DFT results

Crystal & Symmetry & Case & experimental value & Functional & Calculated smallest direct gap [eV] \\
\hline
B-Ta2O5 & No. 15 & -0.5% biaxial strain parallel to (001) & unstrained Ta2O5 (Amm2): band gap 4.0 eV (powder, diffuse reflectance) & HISS & 5.806 \\
CuAu-type GaInP2 & - & uniaxially strained by +1% along [001], zero transverse strain & unstrained Ga0.5In0.5P (alloy, F-43m): band gap 1.9 eV (298 K, direct, disordered, lattice-matched to GaAs, spectroscopic ellipsometry) & DFT-LDA & 0.642 \\
Pb2STe & No. 122 & - & - & HSE & 1.041 \\
NaCsPH & No. 156 & - & - & QSGW & 3.088 \\
RbO2Cl & No. 63 & at the lattice parameters of CsO2Cl & - & r²SCAN & 3.328 \\
TiKF5 & No. 71 & at the lattice parameters of KZrF5 & - & GGA-PBEsol & 4.197 \\
RhAgCs2Cl6 & No. 225 & - & - & HISS+SOC & 3.155 \\
GaHCl & I4/mmm & - & - & r²SCAN & 3.500 \\
RbKCa2As2 & P4mm & - & - & HSE & 2.193 \\
TaGaO4 & No. 65 & uniaxial [100] strain of +3% & - & rSCAN & 2.345 \\
CdMg2S2Se & R3m & - & - & GW (G0W0@r2SCAN) & 3.001 \\
SnHgCd2S4 & No. 25 & - & - & r²SCAN & 1.345 \\